| Compound | Space group | Functional | Cell volume per atom [Å³/atom] | measured |
|---|---|---|---|---|
| InGa3O6 | C2/c | r2SCAN meta-GGA | 11.4 | - |
| monoclinic hafnia | - | r2SCAN meta-GGA | 11.5 | volume 11.53 Å³/atom (diffraction) |
| monoclinic MoCs<sub>8</sub>As<sub>14</sub>S<sub>4</sub> | C2 | r2SCAN+rVV10 | 38.3 | - |
| monoclinic bismuth copper oxide BiCu<sub>3</sub>O<sub>4</sub> | P2<sub>1</sub>/c | r2SCAN+rVV10 | 12.6 | - |
| monoclinic Pt<sub>3</sub>CaP<sub>2</sub>F<sub>2</sub> | C2/m | r2SCAN meta-GGA | 16.0 | - |
| InTa2N2 | Amm2 | r2SCAN meta-GGA | 14.2 | - |
| triclinic sodium osmium fluoride Na<sub>2</sub>OsF<sub>7</sub> | P1 | r2SCAN meta-GGA | 15.6 | - |
| orthorhombic HgBH<sub>3</sub>Te | Pnma | r2SCAN+rVV10 | 16.5 | - |
| monoclinic iron palladium germanide FePdGe<sub>2</sub> | P2<sub>1</sub>/m | r2SCAN meta-GGA | 14.9 | - |
| tetragonal molybdenum silver carbide Mo<sub>6</sub>AgC | P4/nmm | r2SCAN meta-GGA | 14.7 | - |
| ScGa4N5 | Cmc21 | r2SCAN meta-GGA | 11.9 | - |
| triclinic Cu<sub>2</sub>GeO<sub>5</sub> | P-1 | r2SCAN meta-GGA | 10.3 | - |